B1 LuS
functional: DFT (PBEsol)
density of states within about 0.2 eV of the Fermi level: 0.407 states/eV per atom
mean Fermi velocity: 9.478 10⁵ m/s

orthorhombic Sb2Se3 (space group No. 62), sheet, 2-layer-thick film
functional: DFT (LDA)
hole mass (harmonic mean over directions): 0.716 m_e

Al2SeS (space group P-6m2), P substituting for S, 1 in 8
functional: PBE+D3(BJ)
lattice constant a: 3.664 Å
lattice constant c: 15.65 Å
mean distance from the doped site to its 3 nearest neighbours: 2.321 Å
change in volume per atom: -0.702 %

InGaSbAs (space group R3m), (11-20) surface, 8.6 Å film
functional: vdW-DF2
ionization potential: 4.8 eV

monoclinic ordered Zr0.5Ti0.5WC2 (space group No. 12)
functional: PET-OMAD-S (machine-learned potential)
formation energy: -0.5 eV per atom

tetragonal ScTaO4 (space group No. 119)
functional: SevenNet-l3i5+D3(BJ) (machine-learned potential)
remark: without LO-TO splitting
highest zone-center phonon frequency: 665 cm⁻¹

Nb2CSn MAX phase, O substitutional on C (O_C), with 25% oxygen
functional: DFT (PBE)
density of states within about 0.4 eV of the Fermi level: 0.505 states/eV per atom

epsilon-HfH2 (space group I4/mmm)
functional: DFT (PBEsol)
density of states within about 0.4 eV of the Fermi level: 0.190 states/eV per atom

tetragonal Ga3Te4 (space group No. 141)
functional: DFT (PBEsol)
density of states within about 0.4 eV of the Fermi level: 0.302 states/eV per atom

orthorhombic BN (space group No. 42), neutral H interstitial (H_i), in the nitrogen-rich limit, using a cell of 24 atoms
functional: rev-vdW-DF2
formation energy: 3.1 eV

rhombohedral Zr3NbC4 (space group No. 166), N substitutional on C (N_C) (next to 6 Zr), 1 in every 16 substituted
functional: DFT (PBEsol)
density of states within about 0.4 eV of the Fermi level: 0.246 states/eV per atom

rhombohedral Ga2PBi (space group No. 160)
functional: DFT (PBE)
lattice constant a: 4.209 Å
lattice constant c: 20.99 Å
density: 5.869 g/cm³
mean distance to the nearest neighbour: 2.491 Å
shortest distance between two atoms: 2.378 Å

monoclinic TiNb5C3N3 (space group No. 8)
functional: DFT (LDA)
density of states within about 0.4 eV of the Fermi level: 0.396 states/eV per atom

hexagonal ScCu2N2Cl (space group No. 187), neutral N vacancy (V_N), 24-atom supercell, referenced to the pure elements
functional: DFT (PBEsol)
formation energy: -0.9 eV

(010)-oriented orthorhombic NbW surface (space group No. 65), film 6.8 angstroms in thickness
functional: DFT (PBE)
remark: doubtful: it includes the strain energy of another functional's geometry
surface energy: 2.7 J/m²

(0001)-oriented hexagonal ordered Si0.5Ge0.5 surface (space group No. 194), H-capped slab of thickness 6.4 Å
functional: HSE06@PBE
computed smallest direct gap: 2.157 eV

Cs2InBiBr5Cl (space group I4mm)
functional: PBE+D3(BJ)
remark: doubtful: it includes the strain energy of another functional's geometry
energy of mixing from Cs2InBiCl6 and Cs2InBiBr6 in the Fm-3m structure: 1.163 meV/atom

CoNiGeSi (space group Pmm2), (110) surface, 9.0 Å film
functional: SevenNet-0 (machine-learned potential)
surface energy: 0.7 J/m²

trigonal PtSSe (space group No. 164), sheet, 1 ML
functional: revPBE
remark: doubtful
electron affinity: 4.7 eV

monoclinic CaFe2Si4O12 (space group No. 5), N substitutional on O (N_O) (site 5 of 6), 1 in every 24 substituted
functional: DFT (r2SCAN)
remark: not the ground state
net spin moment of the cell: 19 μB
largest spin moment on one atom: 3.973 μB

TiNbCu2 (space group P4mm), (110) surface, 6.6 Å film
functional: DFT (PBEsol)
density of states within about 0.2 eV of the Fermi level: 1.068 states/eV per atom

rhombohedral SrCu4As2 (space group No. 166), Y substitutional on Sr (Y_Sr), 1 in every 4 substituted
functional: DFT (r2SCAN)
lattice constant a: 4.144 Å
lattice constant c: 23.23 Å
mean distance from the doped site to its 14 nearest neighbours: 3.241 Å
change in volume per atom: -2.476 %

(11-20)-oriented trigonal TiMoC surface (space group No. 156), film 7.5 angstroms in thickness
functional: DFT (LDA)
work function: 3.8 eV

triclinic ordered Si0.75Ge0.25O2 (space group No. 1), Ga substitutional on Si (Ga_Si) (site 1 of 3), 1 in every 6 substituted
functional: BLYP+D3(BJ)
remark: doubtful: it includes the strain energy of another functional's geometry
substitution energy: 5.1 eV

trigonal GeSSe (space group No. 156)
functional: PBE+D3
formation energy: -0.2 eV per atom

orthorhombic CrMoB4 (space group No. 71)
functional: RPBE
net magnetic moment: 0.3 μB per atom

zinc-blende CdS (space group F-43m), (110) surface, 10.4 Å film
functional: GLLB-SC
computed smallest direct gap: 3.015 eV
expt.: bulk CdS (sphalerite, F-43m): band gap = 2.42 eV (298 K)

orthorhombic Ni2GaAs (space group No. 31)
functional: DFT (PBEsol)
density of states within about 0.2 eV of the Fermi level: 0.359 states/eV per atom

trigonal ordered Cd0.5Zn0.5S (space group No. 156), neutral Zn vacancy (V_Zn), 36-atom simulation cell
functional: HSEsol
remark: doubtful
net spin moment of the cell: 2 μB

hexagonal close-packed Ni
functional: DFT (LDA)
volume: 10 Å³ per atom
expt.: Ni (Fm-3m): volume = 10.94 Å³/atom (diffraction)

(100)-oriented monoclinic Mg2Ge3O8 surface (space group No. 12), film 14.6 angstroms in thickness
functional: PBE+D3(BJ)
remark: doubtful: it includes the strain energy of another functional's geometry
surface energy: 1.3 J/m²

VN (space group P63/mmc), (11-20) surface, 6.9 Å film
functional: PET-MAD-S 1.6 (machine-learned potential)
surface energy: 3.1 J/m²